Simulation summary

Within DFT-LDA, hexagonal germanium carbide [P-6m2, No. 187] is found to have an average volume per atom of 14.9 Å³ per atom.

zinc-blende gallium antimonide was studied in GGA-PBE, where its average volume per atom equals 30.0 Å³ per atom.

Within GGA-PBEsol, orthorhombic ordered Ti0.5Hf0.5S2 [Cmmm, No. 65] is found to have an average volume per atom of 20.5 Å³ per atom.

Within PBE+D3(BJ), hexagonal NbMoSe4 [P-6m2, No. 187] is found to have an average volume per atom of 20.4 Å³ per atom.

Within r²SCAN, LaYLuAlO6 [R3] (1 + 1 superlattice) is found to have an average volume per atom of 13.3 Å³ per atom.

Within r²SCAN, monoclinic SnMgGe2N4 [Cm, No. 8] is found to have an average volume per atom of 13.4 Å³ per atom.

tetragonal ordered Al0.5In0.5B2P2As [P-4m2, No. 115] (superlattice, 1/1 stacking) was studied in GGA-PBEsol, where its average volume per atom equals 15.6 Å³ per atom.

Within MACE-MPA-0 (machine-learned potential), monoclinic LaHO2 [P21/m, No. 11] is found to have an average volume per atom of 13.7 Å³ per atom.

SiSe2 [Ibam] was studied in PBE+D3(BJ), where its average volume per atom equals 26.8 Å³ per atom. In experiments on SiSe2 (Ibam), the volume is 28.28 Å³/atom (diffraction).

Within GGA-PBEsol, ZrTi2VSi2Ge2 [Pmmm] (2 + 2 superlattice) is found to have an average volume per atom of 15.2 Å³ per atom.

Within r²SCAN, wurtzite aluminum phosphide is found to have an average volume per atom of 20.6 Å³ per atom.

tetragonal Sr2ZrSnO6 [P4/mmm, No. 123] was studied in rigid-ion Morse (force field), where its average volume per atom equals 13.9 Å³ per atom.

monoclinic ordered IrNiGe0.5Si1.5 [Pm, No. 6] was studied in PET-OMat-S (machine-learned potential), where its average volume per atom equals 13.7 Å³ per atom.

Within rigid-ion Morse (force field), tetragonal ordered SrZr0.5Ti0.5O3 [P4/mmm, No. 123] (superlattice, 1/1 stacking) is found to have an average volume per atom of 13.3 Å³ per atom.

Within PET-OMat-S (machine-learned potential), Bi2Zn [I4/mmm] is found to have an average volume per atom of 27.3 Å³ per atom.

Within GGA-PBE, TiWO4 [Cmmm] (1 + 1 superlattice) is found to have an average volume per atom of 11.1 Å³ per atom.

orthorhombic SnHfO4 [Cmmm, No. 65] was studied in SevenNet-l3i5 (machine-learned potential), where its average volume per atom equals 12.7 Å³ per atom.

monoclinic ordered Si0.5Ge0.5Te0.5S1.5 [P2, No. 3] (superlattice, 2/2 stacking) was studied in PET-MAD-S 1.6+D3(BJ) (machine-learned potential), where its average volume per atom equals 25.4 Å³ per atom.

tetragonal Fe3Ni [P4/mmm, No. 123] was studied in EAM (force field), where its average volume per atom equals 11.7 Å³ per atom.

Within GGA-PBEsol, hexagonal ordered Hf0.5Zr0.5N [P-6m2, No. 187] is found to have an average volume per atom of 11.6 Å³ per atom.

Within GGA-PBE, orthorhombic Ti4Al2BiSb [Pmm2, No. 25] (superlattice, 2/2 stacking) is found to have an average volume per atom of 18.4 Å³ per atom.

Within MS2, tetragonal CsSnCl2Br [P4/mmm, No. 123] is found to have an average volume per atom of 36.1 Å³ per atom.

tetragonal Hf2CN [P4/mmm, No. 123] (superlattice, 3/3 stacking) was studied in PET-OMat-S (machine-learned potential), where its average volume per atom equals 12.1 Å³ per atom.

2H-silver was studied in r2SCAN+D3(BJ), where its average volume per atom equals 17.0 Å³ per atom. Experimentally, it has a volume of 17.81 Å³/atom (diffraction).